Relaxed structures from a DFT study of interstitial N in ZnS (F-43m)

They can include metastable forms and reference structures, such as a clean host or a free molecule. Learned potentials proposed many of the starting structures, and made any amorphous part.

A periodic cell (NS27Zn27, charge -3), relaxed in r2SCAN:
55
Lattice="-8.0852 0 8.0852 0 8.0852 8.0852 -8.0852 8.0852 0" pbc="T T T"
Zn -2.707 2.704 0.061
Zn -5.423 5.419 0.076
Zn -2.695 0.072 2.696
Zn -0.061 2.702 2.712
Zn -8.039 5.418 2.692
Zn -5.413 8.055 2.708
S -4.052 4.041 4.056
S -6.754 6.75 4.072
S -9.432 9.425 4.074
Zn -5.415 0.076 5.419
Zn -8.058 2.709 5.404
Zn -5.406 5.407 5.412
Zn -0.074 5.414 5.423
Zn -2.706 8.06 5.408
Zn -10.781 10.782 5.418
Zn -8.101 8.087 5.484
S -9.498 6.678 6.695
S -6.711 9.459 6.719
S -6.757 4.058 6.76
S -4.064 6.755 6.757
S -12.127 9.431 6.771
S -9.433 12.117 6.769
Zn -2.692 5.417 8.043
Zn -8.095 0.031 8.092
Zn -5.405 2.706 8.059
Zn -8.093 5.479 8.098
Zn -10.717 8.084 8.092
Zn -5.483 8.083 8.107
Zn -8.094 10.704 8.096
S -12.119 12.138 9.189
S -9.433 4.058 9.438
S -12.132 6.755 9.446
S -4.07 9.427 9.432
S -6.763 12.118 9.435
S -9.432 14.842 9.436
S -6.69 6.675 9.512
S -14.835 9.443 9.45
S -9.476 9.459 9.477
Zn -8.09 8.086 10.719
Zn -10.782 5.41 10.783
Zn -5.414 10.782 10.781
Zn -11.027 11.046 11.03
Zn -13.256 13.271 11.035
S -9.441 6.753 12.134
S -12.147 9.198 12.143
S -6.764 9.431 12.133
S -9.185 12.147 12.124
S -12.139 15.112 12.146
S -15.1 12.136 12.165
N -12.14 12.155 12.15
Zn -13.259 11.046 13.261
Zn -11.033 13.276 13.267
S -9.448 9.445 14.835
S -14.843 14.837 14.844
S -12.165 12.138 15.108

A periodic cell (NS27Zn27, charge -1), relaxed in r2SCAN with forces of up to 0.14 eV/Å left:
55
Lattice="-8.0852 0 8.0852 0 8.0852 8.0852 -8.0852 8.0852 0" pbc="T T T"
Zn -2.577 0.127 2.627
Zn -0.051 2.651 2.69
Zn -2.711 5.381 2.711
Zn -5.418 8.072 2.722
S -4.062 4.034 4.069
S -6.76 6.709 4.075
S -9.429 9.46 4.106
Zn -8.027 2.607 5.431
Zn -10.553 5.333 5.396
Zn -5.407 5.383 5.434
Zn -8.089 8.091 5.425
Zn -2.712 8.073 5.417
Zn -10.833 10.766 5.442
Zn -8.175 13.431 5.475
S -12.19 9.364 6.722
S -6.736 4.004 6.775
S -9.402 6.744 6.811
S -4.046 6.712 6.785
S -6.73 9.433 6.778
S -9.535 12.099 6.832
Zn -8.084 5.361 8.113
Zn -10.826 8.08 8.096
Zn -5.388 8.08 8.116
Zn -13.449 10.757 8.133
Zn -8.117 10.767 8.114
Zn -8.099 16.149 8.107
Zn -10.873 13.448 8.242
S -9.458 4.02 9.44
S -6.79 6.753 9.418
S -9.495 9.429 9.448
S -4.037 9.452 9.43
S -6.711 12.099 9.418
S -9.376 14.791 9.421
S -12.157 6.712 9.452
S -14.846 9.404 9.455
S -12.272 12.132 9.541
Zn -8.119 8.105 10.784
Zn -10.833 10.829 10.794
Zn -5.403 10.771 10.799
Zn -8.074 13.43 10.78
Zn -5.744 5.503 11.046
S -11.48 14.536 11.775
S -9.453 6.718 12.149
S -6.737 9.407 12.12
S -9.304 11.977 12.133
S -12.144 9.41 12.15
S -14.998 11.999 12.218
N -13.029 14.575 12.473
Zn -13.479 10.799 13.482
Zn -13.556 16.065 13.481
S -12.091 12.162 14.765
S -9.45 9.41 14.854
S -14.929 14.776 14.891
Zn -10.816 10.809 16.137
Zn -13.477 13.477 16.121

A periodic cell (NS27Zn27, charge +1, atomic moments summing to 1.4 μB), relaxed in r2SCAN with forces of up to 0.35 eV/Å left:
55
Lattice="-8.0852 0 8.0852 0 8.0852 8.0852 -8.0852 8.0852 0" pbc="T T T"
Zn -5.634 7.852 2.452
Zn -2.694 0.043 2.696
Zn -5.387 2.731 2.694
S -4.039 4.067 4.043
S -9.428 9.473 4.033
S -6.788 6.702 4.059
Zn -5.389 0.046 5.388
Zn -8.068 2.741 5.389
Zn -2.691 2.73 5.388
Zn -5.393 5.384 5.394
Zn -10.751 5.515 5.417
Zn -8.066 8.172 5.381
Zn -2.459 7.849 5.637
S -12.135 9.477 6.734
S -6.676 9.525 6.68
S -9.421 12.142 6.74
S -6.756 4.08 6.756
S -4.061 6.701 6.799
S -9.405 6.846 6.759
Zn -8.085 0.036 8.083
Zn -10.778 2.742 8.114
Zn -5.389 2.741 8.063
Zn -8.086 5.469 8.085
Zn -10.784 8.175 8.09
Zn -5.385 8.175 8.073
Zn -8.085 10.789 8.087
Zn -10.748 13.478 8.109
S -9.415 4.088 9.422
S -12.105 6.724 9.392
S -6.759 6.844 9.411
S -14.831 9.478 9.427
S -4.03 9.473 9.434
S -6.737 12.141 9.425
S -12.182 12.212 9.41
S -9.427 14.857 9.433
S -9.49 9.514 9.492
Zn -8.108 2.741 10.78
Zn -10.78 5.393 10.781
Zn -5.416 5.515 10.753
Zn -8.092 8.176 10.785
Zn -10.75 11.046 10.753
Zn -8.104 13.479 10.753
S -9.39 6.725 12.11
S -6.735 9.478 12.138
N -12.092 10.337 12.118
S -14.847 12.214 12.074
S -12.126 14.869 12.13
S -12.245 8.774 12.239
S -9.407 12.215 12.181
Zn -13.49 11.07 13.499
Zn -16.152 13.493 13.496
S -9.43 9.476 14.832
S -14.821 14.858 14.823
S -12.068 12.217 14.855
Zn -13.496 13.493 16.154

A periodic cell (NS27Zn27, charge -2, atomic moments summing to 0.8 μB), relaxed in r2SCAN with forces of up to 0.28 eV/Å left:
55
Lattice="-8.0852 0 8.0852 0 8.0852 8.0852 -8.0852 8.0852 0" pbc="T T T"
Zn -0.015 0.025 0.013
Zn -2.71 2.712 0.026
Zn -5.433 5.405 0.048
Zn -2.685 0.11 2.687
Zn -0.028 2.711 2.711
Zn -8.066 5.404 2.684
Zn -2.7 5.399 2.702
Zn -5.427 8.024 2.691
S -4.052 4.039 4.056
S -6.767 6.732 4.07
S -9.416 9.449 4.073
Zn -5.427 0.107 5.43
Zn -8.078 2.712 5.399
Zn -5.406 5.396 5.409
Zn -0.049 5.402 5.434
Zn -2.692 8.026 5.427
Zn -10.783 10.786 5.413
Zn -8.105 8.088 5.474
S -9.504 6.682 6.695
S -6.71 9.463 6.715
S -6.758 4.052 6.764
S -4.066 6.73 6.772
S -12.124 9.447 6.781
S -9.433 12.117 6.77
Zn -5.399 2.71 8.083
Zn -2.683 5.402 8.072
Zn -8.095 5.475 8.103
Zn -10.727 8.087 8.096
Zn -5.472 8.085 8.11
Zn -8.1 10.707 8.102
S -12.107 12.13 9.285
S -9.437 4.049 9.437
S -12.132 6.733 9.431
S -4.069 9.451 9.419
S -6.764 12.119 9.434
S -9.442 14.846 9.446
S -6.683 6.677 9.516
S -14.829 9.438 9.452
S -9.485 9.461 9.492
Zn -8.091 8.084 10.73
Zn -5.411 10.787 10.784
Zn -11.014 10.953 11.02
Zn -13.271 13.363 11.016
S -9.43 6.733 12.136
S -12.144 9.195 12.143
S -6.776 9.448 12.127
S -9.277 12.135 12.109
N -12.139 12.198 12.147
S -12.139 15.142 12.144
S -15.005 12.131 12.18
Zn -13.268 10.954 13.269
Zn -11.008 13.368 13.274
S -9.45 9.441 14.829
S -14.84 14.846 14.842
S -12.175 12.137 15.005

A periodic cell (NS27Zn27, atomic moments summing to 0.7 μB), relaxed in r2SCAN with forces of up to 0.11 eV/Å left:
55
Lattice="-8.0852 0 8.0852 0 8.0852 8.0852 -8.0852 8.0852 0" pbc="T T T"
Zn -2.47 0.208 2.622
Zn -5.401 2.684 2.728
Zn -0.02 2.686 2.691
Zn -8.065 5.364 2.702
Zn -2.72 5.376 2.724
Zn -5.418 8.065 2.727
S -4.066 4.027 4.079
S -6.763 6.718 4.084
S -9.383 9.493 4.136
Zn -8.048 2.623 5.434
Zn -5.413 5.38 5.431
Zn -8.07 8.089 5.445
Zn -2.719 8.064 5.423
Zn -10.832 10.775 5.449
Zn -5.408 10.755 5.423
Zn -10.568 5.264 5.472
Zn -8.187 13.431 5.476
S -12.189 9.349 6.708
S -6.752 4.012 6.771
S -9.42 6.738 6.796
S -4.063 6.714 6.786
S -6.729 9.419 6.814
S -9.533 12.104 6.844
Zn -8.097 5.363 8.114
Zn -16.159 8.081 8.079
Zn -10.832 8.079 8.103
Zn -5.388 8.059 8.143
Zn -13.482 10.737 8.103
Zn -8.125 10.769 8.125
Zn -2.722 10.795 8.074
Zn -5.406 13.472 8.093
Zn -10.867 13.475 8.219
S -9.462 4.024 9.45
S -6.808 6.743 9.447
S -6.726 12.091 9.441
S -9.365 14.811 9.418
S -12.154 6.711 9.459
S -14.844 9.403 9.461
S -9.511 9.435 9.453
S -4.03 9.435 9.459
S -12.263 12.118 9.513
Zn -8.16 8.097 10.791
Zn -10.851 10.805 10.81
Zn -5.686 5.355 10.907
S -11.439 14.542 11.732
S -6.768 9.405 12.114
S -9.339 12.009 12.133
S -9.46 6.709 12.161
S -12.155 9.403 12.165
S -14.958 12.023 12.24
N -13.005 14.7 12.249
Zn -5.51 8.011 13.466
S -9.454 9.411 14.849
S -12.126 12.149 14.795
S -14.891 14.768 14.865

A periodic cell (NS27Zn27, charge +3), relaxed in r2SCAN with forces of up to 0.33 eV/Å left:
55
Lattice="-8.0852 0 8.0852 0 8.0852 8.0852 -8.0852 8.0852 0" pbc="T T T"
Zn -2.781 2.874 0.191
Zn -5.369 2.673 2.713
Zn -0.192 2.887 2.796
Zn -2.766 5.501 2.755
Zn -5.326 7.97 2.758
S -4.043 4.042 4.042
S -6.787 6.744 4.006
S -9.436 9.421 4.014
Zn -7.891 2.877 5.299
Zn -5.328 5.502 5.32
Zn -2.799 7.94 5.285
Zn -8.115 13.333 5.321
Zn -2.716 2.676 5.372
Zn -10.779 5.408 5.391
Zn -8.098 8.106 5.397
Zn -5.415 10.733 5.414
S -6.697 4.207 6.699
S -9.453 6.76 6.715
S -12.159 9.419 6.736
S -6.741 9.404 6.74
S -9.444 12.061 6.729
S -4.011 6.738 6.784
Zn -5.289 2.886 7.894
N -8.061 0.947 8.105
Zn -8.085 5.511 8.085
Zn -10.773 8.105 8.073
Zn -5.398 8.107 8.095
Zn -8.087 10.743 8.084
Zn -10.851 13.334 8.057
Zn -5.315 13.325 8.111
Zn -8.074 15.158 8.097
S -15.087 9.751 9.167
S -12.166 6.743 9.382
S -9.431 9.404 9.429
S -4.01 9.415 9.436
S -6.728 12.058 9.442
S -9.471 4.207 9.473
S -6.714 6.761 9.455
S -12.168 12.062 9.473
S -9.568 14.552 9.57
Zn -5.392 5.409 10.78
Zn -8.076 8.106 10.771
Zn -10.756 10.735 10.756
Zn -10.792 16.158 10.796
Zn -8.057 13.329 10.855
S -12.136 9.415 12.119
S -14.783 12.062 12.088
S -12.128 14.809 12.13
S -9.387 6.737 12.159
S -6.734 9.415 12.157
S -9.471 12.055 12.176
Zn -13.464 16.158 13.464
S -14.687 14.551 14.69
S -12.078 12.053 14.784
S -9.135 9.723 15.124

A periodic cell (NS27Zn27, charge +2, atomic moments summing to 0.7 μB), relaxed in r2SCAN with forces of up to 0.27 eV/Å left:
55
Lattice="-8.0852 0 8.0852 0 8.0852 8.0852 -8.0852 8.0852 0" pbc="T T T"
Zn -2.597 2.668 0.141
Zn -8.075 8.155 0.145
Zn -5.381 5.372 0.157
Zn -2.403 0.265 2.479
Zn -5.389 2.69 2.779
Zn -8.061 5.367 2.779
Zn -2.666 5.405 2.756
Zn -5.353 8.088 2.756
S -4.02 4.037 4.065
S -6.71 6.73 4.07
S -9.335 9.504 4.068
Zn -2.704 2.699 5.392
Zn -5.368 5.386 5.401
Zn -8.063 8.053 5.386
Zn -0.084 5.535 5.618
Zn -5.22 10.668 5.617
S -6.735 4.017 6.711
S -9.51 6.741 6.663
S -4.005 6.748 6.722
S -12.103 9.333 6.666
S -6.771 9.437 6.744
S -9.402 12.075 6.751
Zn -5.389 2.596 7.957
Zn -8.172 5.361 7.953
Zn -2.617 5.427 8.004
Zn -5.329 8.146 7.997
Zn -10.786 8.064 8.11
Zn -8.076 10.77 8.155
S -6.877 6.873 9.183
S -11.983 11.989 9.197
S -9.442 9.404 9.449
S -9.348 4.082 9.512
S -12.094 6.742 9.505
S -4.059 9.417 9.483
S -14.747 9.491 9.513
S -6.746 12.087 9.518
S -9.413 14.78 9.488
Zn -5.44 5.34 9.819
Zn -8.091 8.089 10.803
Zn -10.766 10.767 10.799
Zn -16.043 10.883 10.836
N -13.629 13.275 11.74
S -9.385 6.738 12.178
S -6.737 9.381 12.159
S -12.098 9.452 12.176
S -9.457 12.102 12.158
S -12.529 14.393 12.367
S -14.694 12.227 12.528
Zn -10.726 8.115 13.506
Zn -8.098 10.749 13.49
Zn -10.787 13.297 13.616
Zn -13.626 16.14 13.607
S -9.401 9.426 14.901
S -12.09 12.067 15.04
S -14.843 14.83 15.037

A periodic cell (NS27Zn27, charge +2, atomic moments summing to 0.7 μB), relaxed in r2SCAN with forces of up to 0.38 eV/Å left:
55
Lattice="-8.0852 0 8.0852 0 8.0852 8.0852 -8.0852 8.0852 0" pbc="T T T"
S -4.041 3.96 3.956
S -9.502 9.435 3.981
N -6.719 6.057 4.055
S -6.497 7.554 4.276
Zn -2.746 2.697 5.39
Zn -5.35 5.119 5.414
Zn -2.688 7.977 5.377
Zn -8.08 13.432 5.369
Zn -8.499 8.412 5.703
S -6.805 3.956 6.725
S -4.085 6.634 6.684
S -9.456 6.662 6.727
S -12.134 9.378 6.721
S -9.441 12.082 6.718
S -6.745 9.412 6.769
Zn -5.371 2.697 8.029
Zn -5.404 13.423 8.028
Zn -8.101 16.078 8.045
Zn -8.089 5.343 8.098
Zn -10.783 8.042 8.063
Zn -5.394 7.979 8.079
Zn -2.708 10.703 8.061
Zn -8.138 10.807 8.133
Zn -10.765 13.452 8.083
S -9.463 3.988 9.392
S -12.123 6.668 9.393
S -6.75 6.668 9.421
S -4.042 9.33 9.384
S -14.866 9.429 9.357
S -9.432 9.367 9.42
S -12.127 12.086 9.411
S -6.69 12.056 9.424
S -9.374 14.745 9.48
Zn -13.138 8.415 10.365
Zn -5.383 10.649 10.742
Zn -10.724 10.802 10.721
Zn -10.81 16.082 10.746
Zn -8.104 2.71 10.751
Zn -10.751 5.351 10.763
Zn -8.08 8.029 10.773
Zn -8.077 13.305 10.779
Zn -13.484 13.429 10.767
S -9.427 6.67 12.106
S -12.079 9.418 12.116
S -6.742 9.362 12.114
S -14.833 12.067 12.105
S -12.136 14.76 12.108
S -9.428 12.051 12.161
Zn -10.823 13.419 13.441
Zn -8.113 10.65 13.474
Zn -13.484 10.786 13.457
Zn -13.48 16.116 13.451
S -9.467 9.327 14.816
S -12.125 12.061 14.811
S -14.821 14.764 14.798

A periodic cell (NS27Zn27, charge +1, atomic moments summing to 1.3 μB), relaxed in r2SCAN with forces of up to 0.64 eV/Å left:
55
Lattice="-8.0852 0 8.0852 0 8.0852 8.0852 -8.0852 8.0852 0" pbc="T T T"
Zn -0.219 0.226 0.185
Zn -5.277 5.196 0.203
Zn -2.648 0.041 2.62
Zn -8.094 5.378 2.719
Zn -5.41 8.088 2.702
S -4.043 4.045 4.015
S -6.747 6.731 4.027
S -9.415 9.447 4.003
Zn -5.17 0.137 5.137
Zn -0.231 5.193 5.236
Zn -2.721 2.671 5.335
Zn -8.068 2.719 5.364
Zn -10.775 5.42 5.355
Zn -5.396 5.392 5.366
Zn -8.096 8.092 5.363
Zn -2.737 8.091 5.385
Zn -5.415 10.774 5.383
S -6.745 4.053 6.715
S -9.436 6.739 6.71
S -4.057 6.73 6.72
S -12.126 9.435 6.711
S -6.746 9.421 6.718
S -9.5 12.046 6.752
Zn -5.396 2.721 8.035
Zn -10.778 8.082 8.043
Zn -8.092 5.406 8.06
Zn -2.749 5.376 8.063
Zn -5.394 8.092 8.068
Zn -8.107 10.72 8.073
S -9.44 4.057 9.408
S -6.74 6.738 9.406
S -12.142 6.755 9.422
S -9.459 9.402 9.43
S -4.029 9.447 9.386
S -14.808 9.46 9.426
S -12.147 12.108 9.42
S -9.443 14.775 9.414
S -6.786 12.044 9.473
Zn -5.388 5.421 10.746
Zn -8.079 2.738 10.76
Zn -10.786 5.402 10.756
Zn -8.074 8.081 10.753
Zn -10.793 10.777 10.764
Zn -5.364 10.759 10.773
S -12.017 14.822 11.988
S -9.457 6.76 12.116
S -12.147 9.436 12.117
S -6.745 9.446 12.087
S -14.814 12.146 12.116
S -9.45 12.109 12.119
N -14.244 14.885 14.075
S -9.461 9.464 14.78
S -12.154 12.156 14.785
S -15.242 14.513 15.235
Zn -10.799 10.829 16.132

A periodic cell (NS27Zn27, atomic moments summing to 0.7 μB), relaxed in r2SCAN:
55
Lattice="-8.0852 0 8.0852 0 8.0852 8.0852 -8.0852 8.0852 0" pbc="T T T"
Zn -8.075 8.089 0.016
Zn -8.123 5.437 2.726
Zn -5.381 8.082 2.717
Zn -8.079 10.737 2.733
Zn -5.492 2.934 2.846
S -9.491 9.374 3.991
S -3.99 4.081 4.114
S -6.734 6.73 4.061
Zn -10.762 5.43 5.358
Zn -5.397 5.392 5.406
Zn -13.463 8.089 5.399
Zn -8.092 8.098 5.388
Zn -2.686 8.091 5.418
Zn -10.759 10.739 5.397
Zn -8.075 13.443 5.414
Zn -5.378 10.713 5.485
S -6.738 4.027 6.743
S -3.973 6.638 6.708
S -9.427 6.73 6.741
S -9.384 12.044 6.747
S -6.689 9.295 6.801
S -12.121 9.417 6.755
Zn -10.614 2.943 7.992
Zn -13.476 5.426 8.09
Zn -8.081 5.392 8.078
Zn -5.356 7.784 8.14
Zn -10.764 8.083 8.098
Zn -8.009 10.72 8.1
Zn -13.473 10.778 8.094
Zn -10.729 13.404 8.085
S -4.344 10.145 9.115
N -4.073 8.545 9.43
S -14.808 9.418 9.449
S -12.122 12.102 9.448
S -6.804 12.215 9.441
S -9.414 14.791 9.406
S -9.358 4.085 9.498
S -6.785 6.628 9.512
S -12.111 6.733 9.454
S -9.415 9.418 9.453
Zn -10.826 16.065 10.735
Zn -10.755 5.423 10.811
Zn -8.072 8.088 10.796
Zn -10.775 10.771 10.795
Zn -13.489 13.398 10.844
S -6.706 9.448 12.124
S -9.425 12.117 12.139
S -9.401 6.745 12.174
S -12.115 9.416 12.156
S -14.818 12.039 12.2
S -12.16 14.785 12.152
Zn -8.084 10.77 13.481
S -12.125 12.213 14.769
S -14.829 14.832 14.821
S -9.434 9.448 14.863

A periodic cell (NS27Zn27, charge -1), relaxed in r2SCAN with forces of up to 0.31 eV/Å left:
55
Lattice="-8.0852 0 8.0852 0 8.0852 8.0852 -8.0852 8.0852 0" pbc="T T T"
Zn -2.693 2.686 0.047
Zn -2.697 0.003 2.696
Zn -8.048 5.393 2.676
Zn -2.708 5.354 2.743
Zn -5.399 8.01 2.776
S -4.092 3.976 4.047
S -6.756 6.664 4.088
S -9.411 9.412 4.052
Zn -5.437 5.296 5.434
Zn -10.755 5.456 5.368
Zn -8.074 8.073 5.419
Zn -10.778 10.769 5.394
Zn -2.721 7.822 5.688
S -6.577 9.383 6.642
S -12.155 9.416 6.715
S -9.387 12.104 6.712
S -6.807 3.985 6.787
S -9.425 6.735 6.756
S -4.147 6.557 6.905
Zn -7.854 10.818 7.905
Zn -13.376 5.446 8.112
Zn -16.133 8.096 8.113
Zn -10.732 8.162 8.102
Zn -13.479 10.756 8.089
Zn -10.729 13.399 8.117
Zn -8.055 5.436 8.153
Zn -5.481 7.998 8.197
S -9.208 9.517 9.129
S -4.069 9.409 9.447
S -12.181 12.15 9.417
S -6.672 12.155 9.398
S -9.417 14.812 9.433
S -9.422 4.02 9.479
S -12.056 6.772 9.473
S -6.854 6.78 9.539
S -14.778 9.395 9.494
Zn -10.576 10.982 10.466
Zn -5.441 5.471 10.733
Zn -5.479 10.721 10.792
Zn -16.13 10.784 10.815
Zn -9.02 8.587 11.255
N -10.835 9.347 11.354
S -6.897 9.412 12.11
S -14.726 12.088 12.141
S -9.41 12.211 12.107
S -12.149 14.848 12.128
S -9.486 6.581 12.295
S -12.122 9.093 12.374
Zn -5.468 8.128 13.424
Zn -13.3 10.781 13.451
Zn -8.162 10.794 13.478
Zn -16.065 13.427 13.492
S -12.053 12.157 14.84
S -14.784 14.82 14.849
S -9.459 9.382 14.875

A periodic cell (NS27Zn27, charge -1), relaxed in r2SCAN with forces of up to 0.15 eV/Å left:
55
Lattice="-8.0852 0 8.0852 0 8.0852 8.0852 -8.0852 8.0852 0" pbc="T T T"
Zn -8.037 8 0.077
Zn -5.524 7.779 2.598
Zn -2.718 5.38 2.69
S -4.056 3.999 4.016
S -9.411 9.447 3.965
S -6.806 6.587 4.106
Zn -2.695 2.649 5.345
Zn -8.11 8.067 5.321
Zn -5.383 5.354 5.378
Zn -0.041 5.438 5.411
S -6.803 4.067 6.655
S -9.488 6.737 6.678
S -4.062 6.726 6.706
S -12.167 9.446 6.716
S -6.777 9.412 6.687
S -9.467 12.107 6.7
Zn -5.343 2.881 7.965
Zn -8.133 5.399 8.034
Zn -2.695 5.409 8.047
Zn -5.428 8.076 8.036
Zn -2.711 10.737 8.042
Zn -8.124 10.77 8.044
Zn -10.836 8.074 8.052
S -9.521 4.08 9.367
S -12.089 6.63 9.366
S -6.772 6.726 9.398
S -9.484 9.417 9.395
S -4.075 9.401 9.404
S -6.775 12.107 9.396
S -12.083 12.218 9.42
S -9.484 14.74 9.433
N -14.916 8.49 9.503
S -14.545 10.112 9.685
Zn -8.134 8.078 10.74
Zn -2.682 8.075 10.735
Zn -5.425 10.772 10.738
Zn -8.162 2.924 10.805
Zn -5.4 5.417 10.773
Zn -10.909 10.714 10.752
Zn -8.156 13.419 10.785
S -9.467 6.734 12.11
S -12.214 9.284 12.055
S -6.766 9.407 12.089
S -9.508 12.03 12.108
S -12.134 14.851 12.116
S -14.835 12.24 12.199
Zn -13.507 10.722 13.359
Zn -10.823 13.436 13.433
Zn -10.801 8.114 13.459
Zn -5.43 8.08 13.471
Zn -8.129 10.734 13.461
S -12.152 12.043 14.757
S -14.82 14.777 14.785
S -9.395 9.367 14.864
Zn -13.48 13.433 16.106

A periodic cell (NS27Zn27, charge -2, atomic moments summing to 0.7 μB), relaxed in r2SCAN with forces of up to 0.19 eV/Å left:
55
Lattice="-8.0852 0 8.0852 0 8.0852 8.0852 -8.0852 8.0852 0" pbc="T T T"
Zn -5.362 5.389 0.067
Zn -8.124 8.082 0.077
Zn -5.346 2.785 2.693
Zn -8.119 10.701 2.694
S -6.735 6.725 4.05
S -3.994 4.051 4.069
S -9.479 9.403 4.056
Zn -8.118 2.784 5.404
Zn -5.377 5.383 5.403
Zn -8.098 8.085 5.394
Zn -2.68 8.08 5.408
Zn -5.354 10.707 5.408
Zn -10.789 10.762 5.484
S -9.48 6.74 6.719
S -3.994 6.71 6.73
S -12.2 9.363 6.689
S -6.75 9.425 6.742
S -9.385 12.143 6.716
S -6.723 4.032 6.752
Zn -8.113 5.387 8.014
Zn -5.337 8.095 7.999
Zn -10.772 2.706 8.092
Zn -10.785 8.164 8.086
Zn -13.414 10.764 8.084
Zn -8.136 10.77 8.102
Zn -10.781 13.384 8.1
S -6.709 6.733 9.152
S -9.415 4.037 9.439
S -14.813 9.416 9.438
S -4.047 9.444 9.423
S -6.744 12.123 9.432
S -12.084 6.736 9.456
S -9.362 9.361 9.496
S -12.178 12.142 9.474
S -9.474 14.8 9.456
Zn -10.778 10.771 10.71
Zn -10.753 5.394 10.807
Zn -13.463 8.084 10.785
Zn -2.724 8.076 10.782
Zn -8.095 13.472 10.781
Zn -5.714 5.547 10.935
Zn -7.826 7.982 10.891
N -6.828 6.761 12.079
S -12.087 9.406 12.129
S -6.735 9.721 12.126
S -14.826 11.862 12.145
S -9.481 12.144 12.119
S -12.087 14.819 12.102
S -9.522 6.732 12.167
Zn -7.843 5.535 13.317
Zn -5.727 7.919 13.282
Zn -10.821 13.496 13.454
S -9.42 9.442 14.841
S -12.133 12.12 14.831
S -14.848 14.805 15.067

A periodic cell (NS27Zn27, atomic moments summing to 0.7 μB), relaxed in r2SCAN with forces of up to 0.11 eV/Å left:
55
Lattice="-8.0852 0 8.0852 0 8.0852 8.0852 -8.0852 8.0852 0" pbc="T T T"
Zn -2.7 5.364 2.674
S -3.987 3.914 3.964
S -9.506 9.456 3.978
N -6.706 5.821 4.054
S -6.433 7.426 4.345
Zn -5.411 5.068 5.336
Zn -2.775 7.993 5.368
Zn -10.789 10.757 5.402
Zn -8.096 13.439 5.367
Zn -8.252 8.298 5.47
S -4.086 6.573 6.679
S -9.427 6.723 6.694
S -12.131 9.381 6.725
S -9.44 12.1 6.729
S -6.793 3.917 6.765
S -6.748 9.489 6.787
Zn -8.085 5.367 8.047
Zn -5.404 7.996 7.982
Zn -10.781 8.043 8.072
Zn -2.715 10.717 8.054
Zn -13.457 10.755 8.065
Zn -8.108 10.794 8.108
Zn -5.405 13.447 8.076
Zn -10.765 13.471 8.092
Zn -8.108 16.102 8.072
S -9.466 4.025 9.372
S -12.154 6.721 9.432
S -6.743 6.694 9.396
S -4.054 9.321 9.365
S -14.871 9.448 9.356
S -9.434 9.387 9.416
S -12.123 12.095 9.414
S -6.707 12.057 9.412
S -9.366 14.742 9.494
Zn -13.366 8.298 10.615
Zn -8.116 2.705 10.737
Zn -5.401 5.353 10.75
Zn -5.376 10.682 10.725
Zn -10.743 10.788 10.743
Zn -10.788 16.108 10.742
Zn -8.088 8.04 10.758
Zn -8.03 13.331 10.839
S -9.448 6.694 12.109
S -6.747 9.38 12.11
S -12.06 9.491 12.117
S -14.835 12.085 12.101
S -12.137 14.774 12.104
S -9.449 12.052 12.151
Zn -10.784 13.446 13.448
Zn -8.132 10.68 13.481
Zn -13.474 10.784 13.47
Zn -13.481 16.131 13.454
S -9.485 9.318 14.809
S -12.122 12.113 14.82
S -14.829 14.776 14.803

A periodic cell (NS27Zn27, charge +3), relaxed in r2SCAN with forces of up to 0.59 eV/Å left:
55
Lattice="-8.0852 0 8.0852 0 8.0852 8.0852 -8.0852 8.0852 0" pbc="T T T"
S -4.038 3.957 3.955
S -9.496 9.431 3.977
N -6.713 6.075 4.059
S -6.493 7.57 4.277
Zn -2.738 2.696 5.394
Zn -5.347 5.119 5.414
Zn -2.687 7.976 5.379
Zn -8.078 13.434 5.367
Zn -8.51 8.411 5.716
S -6.811 3.962 6.726
S -4.08 6.624 6.689
S -9.462 6.655 6.726
S -12.132 9.382 6.721
S -9.43 12.076 6.72
S -6.737 9.4 6.759
Zn -5.368 2.701 8.028
Zn -5.407 13.428 8.023
Zn -8.103 16.079 8.048
Zn -8.096 5.354 8.104
Zn -10.783 8.039 8.062
Zn -5.389 7.978 8.08
Zn -2.709 10.71 8.059
Zn -8.134 10.795 8.135
Zn -10.762 13.434 8.084
S -9.467 3.986 9.391
S -12.121 6.66 9.385
S -6.749 6.668 9.424
S -4.041 9.327 9.388
S -14.873 9.434 9.355
S -9.435 9.365 9.423
S -12.126 12.08 9.42
S -6.689 12.058 9.422
S -9.374 14.734 9.481
Zn -13.13 8.415 10.341
Zn -5.386 10.658 10.74
Zn -10.727 10.792 10.726
Zn -10.807 16.082 10.746
Zn -8.105 2.719 10.751
Zn -10.75 5.359 10.76
Zn -8.08 8.034 10.773
Zn -8.076 13.306 10.782
Zn -13.483 13.432 10.768
S -9.425 6.669 12.106
S -12.096 9.398 12.12
S -6.742 9.362 12.117
S -14.833 12.07 12.103
S -12.137 14.761 12.109
S -9.433 12.053 12.159
Zn -10.83 13.421 13.443
Zn -8.117 10.66 13.472
Zn -13.487 10.789 13.452
Zn -13.476 16.124 13.453
S -9.465 9.323 14.815
S -12.129 12.055 14.811
S -14.824 14.766 14.796
